Calculated properties

Crystal; Symmetry; Functional; Remark; Lattice parameter a [Å]; b [Å]; Lattice parameter c [Å]; β [degrees]; measured
Ba3V4O13; C2/c; RPBE; it relaxed far from the starting structure; 15.845; 9.451; 10.540; 108.35; a = 16.107, b = 8.949, c = 10.171 Å (powder XRD, on the paper's own axes)
monoclinic lanthanum vanadate; -; revPBE+D3; -; 6.726; 7.288; 8.407; 125.84; b = 7.276, c = 6.717 Å (monoclinic monazite, 300 K, P21/n setting, powder XRD, on the paper's own axes)